Simulation summary

formula	method	volume [A^3/atom]	observed
fcc scandium dihydride	MACE-MPA-0 (machine-learned potential)	9.0	volume 9.12 Å³/atom (diffraction)